We ran HSE06@PBE on HfZr3O8 (C2/m) and found that its computed E_g^dir is 5.584 eV.
When orthorhombic Si2GeO6 (C222) (+1.6% [100] uniaxial strain) is calculated with DFT (PBEsol), the computed E_g^dir is 4.671 eV.
When monoclinic SnGe4Si7 (Cm) (+2.25% [010] uniaxial strain) is calculated with HSE06@PBE, the computed E_g^dir is 0.945 eV.
We ran HSE06@PBE on YInGa2O6 (Cm) and found that its computed E_g^dir is 3.480 eV.
When tetragonal thallium tetrafluoroaluminate (P4/mmm) (+3% [001] uniaxial strain) is calculated with DFT (LDA), the computed E_g^dir is 4.138 eV.
We ran HSE06@PBE on monoclinic Hg5CdSe6 (C2) and found that its computed E_g^dir is 1.432 eV.
When a sheet of W2MoS3Se3 (+2% biaxial strain in its plane) is calculated with PBE0@PBE, the computed E_g^dir is 2.612 eV.
When Sc3GaN4 (R-3m) is calculated with DFT (r2SCAN), the computed E_g^dir is 1.494 eV.
When rhombohedral lithium aluminum telluride (R-3m) is calculated with HSE06@PBE, the computed E_g^dir is 1.229 eV.
We ran GW (G0W0@PBE) on Janus SnSSe (+1.2% (0001) biaxial strain) and found that its computed E_g^dir is 1.589 eV.
We ran GW (G0W0@PBE) on trigonal ZnCdSSe (P3m1) and found that its computed E_g^dir is 1.381 eV. Experimentally, Cd0.5Zn0.5S0.5Se0.5 (wurtzite, P63mc) has a band gap of 2.43 eV (film, 300 K, optical transmission).
When Al3P2As (I-4m2) (on the lattice of Ga3P2As) is calculated with GW (G0W0@PBE), the computed E_g^dir is 2.545 eV.
We ran DFT (PBE) on orthorhombic ordered W0.75Mo0.25O3 (Amm2) (-2.4% [010] uniaxial strain) and found that its computed E_g^dir is 0.330 eV.
We ran rVV10 on triclinic HgZnAg2As2S6 (P1) and found that its computed E_g^dir is 1.510 eV.
When rhombohedral AlGaAsSb (R3m) is calculated with DFT (LDA) (remark: doubtful: the gap is so narrow that the bands may be crossed or inverted), the computed E_g^dir is 0.076 eV.
When orthorhombic SnSi2Ge3 (Imm2) (-3% axial strain along [010] at fixed cross-section) is calculated with GLLB-SC, the computed E_g^dir is 0.728 eV.